{"formula": "PdAgCsCl6", "sg": "F-43m", "xc": "HSEsol", "computed energy band gap [eV]": 0.9}
{"formula": "V2Ti2LiO6", "sg": "C2/m", "xc": "HSE06", "computed energy band gap [eV]": 1.7}
{"formula": "Li2CePt2As2", "sg": "R-3m", "xc": "r²SCAN", "computed energy band gap [eV]": 0.0}
{"formula": "GaPt2Zr2Sb", "sg": "Pmn21", "xc": "r2SCAN+D3", "computed energy band gap [eV]": 1.1}
{"formula": "Sr2AsI", "sg": "R-3m", "xc": "GW (G₀W₀@r2SCAN)", "computed energy band gap [eV]": 2.8}
{"formula": "BeYLaO4", "sg": "P21/c", "xc": "HSE06", "computed energy band gap [eV]": 5.4}
{"formula": "Tm2Te3", "sg": "Fddd", "xc": "HSE06", "remark": "4f levels left out", "computed energy band gap [eV]": 1.1}
{"formula": "cubic perovskite MgCsF3", "xc": "HSE06", "computed energy band gap [eV]": 9.1}
{"formula": "SnPbAg4Te4", "sg": "P4mm", "xc": "HSEsol", "computed energy band gap [eV]": 0.2}
{"formula": "AuAg3Te2", "sg": "Pc", "xc": "r2SCAN+rVV10", "computed energy band gap [eV]": 0.4, "lab value": "AuAg3Te2 (cubic petzite, I4132): band gap 0.58 eV (powder, 300 K, UV-Vis-NIR diffuse reflectance)"}
{"formula": "CuLuS2", "sg": "P3m1", "xc": "HSE06", "computed energy band gap [eV]": 2.4}
{"formula": "rhombohedral AlPrO3", "xc": "HSE06", "remark": "4f levels left out", "computed energy band gap [eV]": 5.6}
{"formula": "SnLiN", "sg": "P63mc", "xc": "HSE06", "computed energy band gap [eV]": 1.4}
{"formula": "KH4Cl5", "sg": "I41md", "case": "start: r²SCAN", "xc": "GW (G₀W₀@r2SCAN)", "computed energy band gap [eV]": 8.8}
{"formula": "Ba3Li5N", "sg": "P63/mcm", "xc": "HSE06", "computed energy band gap [eV]": 0.0}
{"formula": "Sr3Li4Ge2N6", "sg": "C2/m", "xc": "HSEsol", "computed energy band gap [eV]": 3.4}
{"formula": "KSbS2", "sg": "Pc", "xc": "HSE06+D3", "computed energy band gap [eV]": 2.0, "lab value": "KSbS2 (C2/c): band gap 1.67 eV (polycrystal, 300 K, database entry flagged as not calculated)"}
{"formula": "Be4Si2O7(OH)2", "sg": "Cmc21", "xc": "DD-r2SCANH", "computed energy band gap [eV]": 10.4}
{"formula": "CdTlO2Cl", "sg": "P21/m", "xc": "HSE06", "computed energy band gap [eV]": 1.2}
{"formula": "BaLaI4", "sg": "C2/c", "xc": "r²SCAN", "computed energy band gap [eV]": 0.0}
{"formula": "CoLa5Ge3", "sg": "P63/mcm", "xc": "r²SCAN", "computed energy band gap [eV]": 0.0}
{"formula": "SrHCl", "sg": "P4/nmm", "xc": "HSE06", "computed energy band gap [eV]": 5.1}
{"formula": "LiNaCs3F5", "sg": "Cm", "xc": "r2SCAN0", "computed energy band gap [eV]": 8.9}
{"formula": "SnNaN", "sg": "P63mc", "xc": "r²SCAN", "computed energy band gap [eV]": 1.5}
{"formula": "Sn4AuCs5", "sg": "P21", "xc": "HSE06", "computed energy band gap [eV]": 1.0}
{"formula": "ZnK2Te2", "sg": "I4/mmm", "xc": "HSE06", "computed energy band gap [eV]": 2.5, "lab value": "ZnK2Te2 (Ibam): band gap 3.0 eV (powder, optical)"}
{"formula": "Sb2SiO5", "sg": "Cmc21", "xc": "HSE06", "computed energy band gap [eV]": 4.3}
{"formula": "ZrNbI5", "sg": "P-1", "xc": "HSE06", "computed energy band gap [eV]": 1.4}
{"formula": "BN", "sg": "Fmm2", "xc": "HSE06", "computed energy band gap [eV]": 5.0, "lab value": "BN (hexagonal, P63/mmc): band gap 6.0 eV"}
{"formula": "Cu3BaAsS", "sg": "P3m1", "xc": "r²SCAN", "computed energy band gap [eV]": 0.7}
{"formula": "matlockite-type BaIF", "sg": "P4/nmm", "xc": "HSE06", "computed energy band gap [eV]": 5.0}
{"formula": "(C2H3N)2(Br2)", "sg": "C2/m", "xc": "HSE06+D3", "computed energy band gap [eV]": 4.1}